Within r²SCAN+D3(BJ)-ATM, Sc on the vanadium site (Sc_V) in Ta2VO6 (P42/mnm, tetragonal) (1 in 4) (remark: not the ground state; doubtful: the moment doesn't fit the electron count, so bands are partly filled on this k-mesh) is found to have a calculated widest gap near the Fermi level of 0.409 eV and a calculated gap between filled and empty levels of 0.000 eV. Br on the Te site (Br_Te) in Ag2In2Se3Te (C2, monoclinic) (1 in 4) was studied in HSE06, where its calculated widest gap near the Fermi level equals 0.775 eV and its calculated gap between filled and empty levels equals 0.000 eV. CuGa2AsSe2 (I-4m2, tetragonal) was studied in LC-ωPBE, where its calculated widest gap near the Fermi level equals 5.593 eV and its calculated gap between filled and empty levels equals 5.593 eV. Within PBEsol, antifluorite lithium sulphide (Fm-3m, cubic) is found to have a calculated widest gap near the Fermi level of 3.205 eV and a calculated gap between filled and empty levels of 3.205 eV. Within HSE06, Ga2Al4As3Sb3 (Pm) is found to have a calculated widest gap near the Fermi level of 1.157 eV and a calculated gap between filled and empty levels of 1.157 eV. Pb on the Si site (Pb_Si) in silicon disulfide (SiS2) (P21/c, monoclinic) (1 in 12) was studied in DD-r²SCANH, where its calculated widest gap near the Fermi level equals 3.342 eV and its calculated gap between filled and empty levels equals 3.342 eV. Within HSE06, Zr substituting for Hf in HfNb3O6 (R-3) (1 in 4) is found to have a calculated widest gap near the Fermi level of 2.006 eV and a calculated gap between filled and empty levels of 2.006 eV. Neutral antisite Si on the Ge sublattice (Si_Ge) in GeSi7 (Pmma, orthorhombic) (32-atom cell) was studied in GW (G₀W₀@PBE), where its calculated widest gap near the Fermi level equals 0.978 eV and its calculated gap between filled and empty levels equals 0.978 eV. Within HSE06, a neutral P vacancy (site 2 of 4) in Al4P3As (Amm2) (32-atom cell) (remark: doubtful: the cells may be in different spin or electronic states, so their differences needn't come from the stated change) is found to have a calculated widest gap near the Fermi level of 1.253 eV, a net spin moment of the cell of 0.000 μB and a largest spin moment on one atom of 0.000 μB. Within PBE0, Cu2ZnSiS4 (Pmn21) is found to have a calculated widest gap near the Fermi level of 3.375 eV and a calculated gap between filled and empty levels of 3.375 eV. In experiments on it, the band gap is 2.94 eV (orthorhombic, wurtzite-derived). Within LDA, Pb4SnSe2Te3 (Cm, monoclinic) is found to have a calculated widest gap near the Fermi level of 0.469 eV and a calculated gap between filled and empty levels of 0.469 eV. Within r2SCAN, a neutral missing Se atom (v_Se) in Cd5S3Se2 (Immm, orthorhombic) (30-atom cell) is found to have a calculated widest gap near the Fermi level of 0.395 eV and a calculated gap between filled and empty levels of 0.000 eV. Mo on the Si site (Mo_Si) in magnesium orthosilicate (Mg2SiO4) (P-3m1, trigonal) (1 in 6) was studied in HSE06 (remark: doubtful), where its calculated widest gap near the Fermi level equals 2.916 eV. Experiment gives undoped Mg2SiO4 (forsterite, Pnma) a band gap of 8.8 eV. scheelite-type CaMoO4 (I41/a) was studied in HISS, where its calculated widest gap near the Fermi level equals 5.795 eV and its calculated gap between filled and empty levels equals 5.795 eV. Experimentally, it has a band gap of 3.79 eV (tetragonal scheelite, powder, UV-vis diffuse reflectance). Within HSE06, Er replacing In in delafossite copper indium oxide (sublattice concentration 1/7) (remark: doubtful) is found to have a calculated widest gap near the Fermi level of 1.986 eV and a calculated gap between filled and empty levels of 1.986 eV. Sn on the Pb site (Sn_Pb) in PbTi3O7 (P21/m, monoclinic) (1 in 4) was studied in PBEsol0, where its calculated widest gap near the Fermi level equals 3.339 eV and its calculated gap between filled and empty levels equals 3.339 eV. Within r²SCAN+rVV10, Fe on the Cr site (Fe_Cr) (site 2 of 2) in MnCr2SnO6 (R3, rhombohedral) (1 in 8) is found to have a calculated widest gap near the Fermi level of 0.826 eV and a calculated gap between filled and empty levels of 0.614 eV. Bi on the Ti site (Bi_Ti) in ilmenite-type nickel(II) titanate (12.5% Bi) was studied in PBEsol (remark: not the ground state), where its calculated widest gap near the Fermi level equals 0.296 eV and its calculated gap between filled and empty levels equals 0.000 eV. Within DSH, a neutral He interstitial in BeO (P63/m) (36-atom cell) is found to have a calculated widest gap near the Fermi level of 10.95 eV and a calculated gap between filled and empty levels of 10.95 eV. Experiment gives undoped BeO (P63mc) a band gap of 10.5 eV. Within r²SCAN0, a neutral missing Se atom (v_Se) (next to 1 Ag and 3 Cd) in AgCd2GaSe4 (Cm, monoclinic) (32-atom cell) is found to have a calculated widest gap near the Fermi level of 1.820 eV and a calculated gap between filled and empty levels of 1.820 eV. Measurements on undoped AgCd2GaSe4 (phase not stated) find a band gap of 1.74 eV (77 K, approximate value). Sr on the Y site (Sr_Y) in yttrium fluoroselenide (YSeF) (P-6m2, hexagonal) (1 in 8) was studied in PBEsol, where its calculated widest gap near the Fermi level equals 1.522 eV and its calculated gap between filled and empty levels equals 0.000 eV. Within HSE06, rhombohedral LaGaO3 (R-3c) is found to have a calculated widest gap near the Fermi level of 5.506 eV and a calculated gap between filled and empty levels of 5.506 eV. Experimentally, LaGaO3 (orthorhombic perovskite, Pnma) has a band gap of 4.4 eV. A neutral missing O atom (v_O) (site 2 of 4) in LiScAs2O7 (C2, monoclinic) (33-atom cell) was studied in PBEsol, where its calculated widest gap near the Fermi level equals 3.301 eV and its calculated gap between filled and empty levels equals 3.301 eV. titanium trisulfide (TiS3) (P21/m, monoclinic) was studied in DD-PBE0, where its calculated widest gap near the Fermi level equals 0.827 eV and its calculated gap between filled and empty levels equals 0.827 eV. Experimentally, TiS3 (P21/m) has a band gap of 1.3 eV. Within DSH, magnesium aluminum oxide spinel is found to have a calculated widest gap near the Fermi level of 9.206 eV and a calculated gap between filled and empty levels of 9.206 eV. Hg on the Ga site (Hg_Ga) in delafossite copper gallium oxide (14.3% Hg) was studied in DSH (remark: doubtful: the run may have ended in a false, metastable or unconverged electronic or spin state), where its calculated widest gap near the Fermi level equals 0.275 eV and its largest spin moment on one atom equals 0.332 μB. Experiment gives undoped CuGaO2 (R-3m) a band gap of 2.55 eV (powder, optical absorption). Co on the Hf site (Co_Hf) in hafnium trisulfide (HfS3) (P21/m, monoclinic) (1 in 8) was studied in optB88-vdW (remark: doubtful: the moment doesn't fit the electron count, so bands are partly filled on this k-mesh), where its calculated widest gap near the Fermi level equals 0.477 eV and its calculated gap between filled and empty levels equals 0.000 eV. Experimentally, undoped HfS3 (ZrSe3 type, P21/m) has an optical gap of 1.95 eV (diffuse reflectance spectroscopy). Within r2SCAN, Ga2BAs3 (I-4m2, tetragonal) is found to have a calculated widest gap near the Fermi level of 0.872 eV and a calculated gap between filled and empty levels of 0.872 eV. Neutral interstitial H (H_i) in CoPbO6At (P312, trigonal) (27-atom cell) was studied in r2SCAN, where its calculated widest gap near the Fermi level equals 0.346 eV and its calculated gap between filled and empty levels equals 0.346 eV. Er on the Al site (Er_Al) (4-fold site) in θ-aluminum oxide (C2/m, monoclinic) (1 in 24) was studied in MS1 (remark: doubtful), where its calculated widest gap near the Fermi level equals 2.948 eV. Experiment gives undoped Al2O3 (θ, C2/m) a band gap of 7.4 eV. Within HSE06, Se on the Cd site (Se_Cd) in cadmium tin phosphide chalcopyrite (12.5% Se) is found to have a calculated widest gap near the Fermi level of 0.959 eV and a calculated gap between filled and empty levels of 0.959 eV. Experimentally, undoped CdSnP2 (I-42d) has a band gap of 1.17 eV. Sn substituting for As in KAs4O6Br (P6/mmm) (1 in 12) was studied in HSE06, where its calculated widest gap near the Fermi level equals 2.107 eV, its calculated gap between filled and empty levels equals 1.343 eV, its net spin moment of the cell equals 1 μB and its largest spin moment on one atom equals 0.371 μB.